First-principles data

CeCoAl₄ (Pmma); r2SCAN; elongation ratio of the Wulff shape 1.06; flatness of the Wulff construction 1.11; dominant facet family's share of the equilibrium crystal shape (ECS) area 36 %; mean surface energy of the equilibrium morphology 1.437 J/m²; energy of formation for a particle 5 nanometres in size -0.289 eV atom⁻¹; sphericity of the Wulff shape 0.95
Sr₈MgMn₃Ge₈O₄S₂₄ (I4̄); r2SCAN; average volume per atom 24 Å^3/atom
Sr7Zr8Sn(BO3)16 (R-3); r2SCAN0; average volume per atom 12 Å^3/atom
AgNiPd2O6 (C2/m), (001) surface; r2SCAN; ionisation energy 4.6 eV
defect stannite ZnGa₂Se₄ (102) surface; r2SCAN; surface energy γ 0.5 J/m²
L12 Pd₃Au (111) surface; r2SCAN; work function 5.3 eV
Lu2Te5O13 (P-1), (001) surface; r2SCAN+D4; ionisation energy 5.8 eV
Hg₂Nb₂O₇ (Fd3̄m); G₀W₀@r2SCAN; calculated G0W0 band gap 1.90 eV; vs expt.: band gap = 1.8 eV
hausmannite (Mn₃O₄); r2SCAN+U; ΔG_OH* 1.30 eV; oxygen evolution overpotential η 0.68 V; ΔG(OH* → O*) 1.91 eV; distance of the descriptor ΔG(*O) − ΔG(*OH) from 1.6 eV 0.31 eV
Zn₃BeS₄ (I4̄2m); r2SCAN; shear modulus 42 GPa; Young's modulus 108 GPa
In4PbBi3 (I4/mcm); r2SCAN+rVV10; mass density 9.23 g/cm³; energy above the lowest-energy combination of other phases 53 meV atom⁻¹; cohesive energy of the solid 2.64 eV atom⁻¹; N(EF) 0.41 per eV per atom
CaTi₂N₃ (010) surface (Immm); RPBE; C adsorption energy (RPBE) 2.60 eV
Sc₄RhIn₃ (Im3̄m); r2SCAN; formation energy per atom -0.6 eV atom⁻¹
SrLaH5 (I41md); G₀W₀@r2SCAN; calculated G0W0 band gap 2.55 eV
CuAs₂O₆ (C2/m); HSE06; net spin moment 0.0 μ_B/atom
Mg₂TeO₅ (C2/c); r2SCAN; mass density 4.80 g/cm³; energy above the lowest-energy combination of other phases 10 meV atom⁻¹; cohesive energy of the solid 4.60 eV atom⁻¹
SrAg2SiS4 (I222); r2SCAN+rVV10; calculated band gap 1.1 eV; vs expt.: SrAg2SiS4 (tetragonal Ag2BaGeS4 type, I-42m): band gap = 2.08 eV (powder, diffuse reflectance)
Ca12Bi7GaGe12O48 (R-3); r2SCANh; calculated band gap 4.0 eV
Zr₅Bi (131) surface (Cmmm); r2SCAN; surface energy γ 1.3 J/m²
Ho₂HfPt₉ (P4/mmm); r2SCAN (remark: 4f moments left out); net spin moment 0.0 μ_B/atom
CaZnSi₃O₈ (P1̄); HSE06; calculated smallest direct band-gap energy Eg,dir 6.08 eV
MoSI (F4̄3m); r2SCAN; average volume per atom 24 Å^3/atom
Y₄PbS₂ (Cmcm); r2SCAN+rVV10; incompressibility 79 GPa
Nd2Ni5Rh5 (Pmmm); r2SCAN; average volume per atom 15 Å^3/atom